Compound  Symmetry  Case  Theory  Remark  Result  measured
VNiSi  Pnma  -  SevenNet-l3i5 (machine-learned potential)  -  K_0 197 GPa  -
CrFe3  R-3m  -  MACE-MPA-0 (machine-learned potential)  -  average volume per atom 12 Å3/atom  -
bcc Sn  -  -  PBEsol  -  density of states within about 0.2 eV of the Fermi energy 0.572 states/eV per atom; Fermi velocity averaged over the Fermi surface 14.95 10⁵ m/s; energy relative to the diamond cubic phase 2.88 meV/atom  -
CoNiHf3Si4  Cm  -  PET-OMat-S (machine-learned potential)  -  enthalpy of formation -0.8 eV per atom  -
β-Al2TiO5  -  uniaxially strained by -1% along [001]  MACE-MPA-0 (machine-learned potential)  -  energy relative to the unstrained structure 0.633 meV/atom; uniaxial stress (tension positive) -1.956 GPa  -
6R-TaSe2  -  (0001) in-plane biaxial strain of -1%  rVV10  -  density of states within about 0.2 eV of the Fermi energy 0.660 states/eV per atom; energy relative to the unstrained structure 2.399 meV/atom; mean in-plane normal stress in the tension-positive convention -1.670 GPa  -
Dy6Al2O  Fm-3m  -  PBEsol  -  density 8.236 g/cm3; average nearest-neighbour interatomic distance 2.571 Å; unit cell dimension a 9.446 Å; average first-shell bond length around the Dy site 2.352 Å  -
RuCo3Ge3Si  R3  -  optB86b-vdW  -  total magnetic moment per atom 0.1 μB/atom  -
InVO4  Cmcm  -  HSE06+BSE  -  lowest direct exciton binding energy 1.133 eV; photon energy of the first optically allowed exciton resonance 3.870 eV; n(589 nm) with excitonic effects 2.073  -
Fe3Co4Si2  P-3m1  -  LDA  -  density of states within about 0.2 eV of the Fermi energy 0.897 states/eV per atom; near-E_F spin polarization -48.03 %; largest local spin magnetic moment μ_spin 2.563 Bohr magnetons  -
C22H12O4  P-1  -  SG4  -  electron band mass 2.99 m0  -
WTi5ZrN7  R3m  -  SevenNet-l3i5 (machine-learned potential)  without LO-TO splitting  maximum zone-center phonon frequency (no LO-TO splitting) 595 cm⁻¹  -
Y2TeS  R3m  -  BEEF-vdW  -  density of states within about 0.2 eV of the Fermi energy 0.200 states/eV per atom; Fermi velocity averaged over the Fermi surface 3.125 10⁵ m/s; relative energy E_rel (reference: P63/mmc structure) 15.65 meV/atom  -
BaMg3O4  Cmmm  -  mBEEF  -  electron band mass 0.33 m0  -
W2TaSe6  Cm  on the lattice of W2VSe6  optB88-vdW  -  density of states within about 0.2 eV of the Fermi energy 0.393 states/eV per atom  -
VMo3S7Te  P3m1  on the lattice of TaMo3S7Te  r²SCAN+D3(BJ)  -  computed bandgap 0.0 eV  -
AgCu7  Fm-3m  -  r2SCAN  -  Poisson's ratio ν_H in the Hill approximation 0.331; polycrystalline longitudinal elastic wave velocity v_l 4.944 km s⁻¹; shear sound speed (polycrystalline) 2.486 km s⁻¹; θ_D from elastic constants 359.8 K  -
rock-salt RbF  Fm-3m  uniaxially strained by +2% along [001]  PBEsol+D3(BJ)  -  average volume per atom 21 Å3/atom  unstrained RbF (Fm-3m): volume = 22.43 Å³/atom (diffraction)
Ag4HgGe2O7  Cc  -  r2SCAN  -  average O-site bond length (4 nearest neighbors) 2.194 Å  -
Mo8Cr  I4/mmm  (001) in-plane biaxial strain of +2%  PBEsol  doubtful  energy relative to the unstrained structure 20.71 meV/atom  -
Mg8Cu5AuGe2  C2/m  at 4 GPa  r2SCAN  -  unit cell dimension a 14.82 Å; b 4.413 Å; unit cell dimension c 7.663 Å; density 5.740 g/cm3; average nearest-neighbour interatomic distance 2.671 Å; smallest first-neighbour distance of gold 2.716 Å  -
Hg2STe  R3m  -  revM06  -  computed E_g^dir 0.695 eV  -
Ti3VMoN5  R3m  -  r2SCAN  -  density of states within about 0.2 eV of the Fermi energy 0.515 states/eV per atom  -
SnSi4  I-4m2  (001) in-plane biaxial strain of -1%  PBEsol  -  energy relative to the unstrained structure 1.998 meV/atom; mean in-plane normal stress in the tension-positive convention -1.427 GPa  -
LaFe2Sn  P63/mmc  -  AM05  -  total magnetic moment per atom 0.8 μB/atom  -
Ba2La2O5  P4/mmm  -  PBEsol  -  average volume per atom 20 Å3/atom  -
SrP  P63/mmc  wurtzite-type initial configuration  PET-OMAD-S (machine-learned potential)  -  relative energy E_rel (reference: C2/m structure) 446.3 meV/atom  -
Mo  Im-3m  uniaxially strained by +2.4% along [001]  SG4  doubtful  energy relative to the unstrained structure 11.33 meV/atom  -
KRbU2O6  Fm-3m  -  PBEsol+SOC  -  total magnetic moment per atom 0.2 μB/atom  -
Fe5GaAl4  P4/mmm  -  OFR2  -  density of states within about 0.2 eV of the Fermi energy 1.062 states/eV per atom; near-E_F spin polarization -75.25 %; largest local spin magnetic moment μ_spin 0.859 Bohr magnetons  -
Ba2MnSe4  Fmmm  uniaxial [100] strain of -3%, laterally clamped  r2SCAN  not the ground state  total magnetic moment per atom 0.0 μB/atom  -
HfPt2Se3Te3  Cm  at the lattice parameters of VPt2Se3Te3  rev-vdW-DF2  -  computed bandgap 0.0 eV  -